How well do first-principles methods describe Cs2(UO2)2(SeO4)3 (P-421m)?

Volume: calculated: r2SCAN meta-GGA 17.78 Å³/atom | lab: 17.23 Å³/atom (150 K, diffraction)